Calculated properties

We ran DFT (PBE) on ErAuAl (space group F-43m) and found that its enthalpy of formation is -0.59 eV per atom.
We ran DFT (PBE) on Ni9Mn3Ge4 (space group P4/mmm) and found that its enthalpy of formation is -0.21 eV per atom.
We ran DFT (PBEsol) on caesium bismuth bromide perovskite (uniaxial strain ∥ [1-100]: +4.5%, transverse dimensions constant) (remark: without LO-TO splitting) and found that its highest phonon wavenumber at q = 0 (without LO–TO splitting) is 185 cm⁻¹. When unstrained Cs3Bi2Br9 (trigonal (I), P-3m1) is measured, the highest zone-centre phonon is 192 cm⁻¹ (powder, 300 K, Raman).
We ran SevenNet-l3i5 (machine-learned potential) on Ti2ScNaO6 (space group P4/mmm) (remark: without LO-TO splitting) and found that its highest phonon wavenumber at q = 0 (without LO–TO splitting) is 858 cm⁻¹.
We ran DFT (PBE) on CuO (copper monoxide) (space group P42/mmc) ([100] axis strained uniaxially by -1%) and found that its unit-cell parameter c is 5.175 angstrom, its theoretical density is 5.903 g/cm^3, its avg. NN distance rNN is 1.956 angstrom, its shortest O–neighbor distance in the first coordination shell is 1.954 angstrom, its longest O bond length in the first coordination shell is 1.963 angstrom and its mean transverse normal strain is 0.252 %. Experiment gives unstrained CuO (C2/c) a density of 6.45 g/cm³ (298 K).
We ran GLLB-SC on ordered Cd0.5Zn0.5F2 (space group Cmmm) (at a pressure of 12 GPa) and found that its calculated energy gap is 5.96 eV.
We ran MACE-MPA-0 (machine-learned potential) on InAuAgPd3 (space group P3m1) and found that its enthalpy of formation is -0.30 eV per atom.
When TiSc3N4 (space group Pm-3m) is calculated with DFT (PBE), the mean atomic volume is 11.0 Å^3/atom.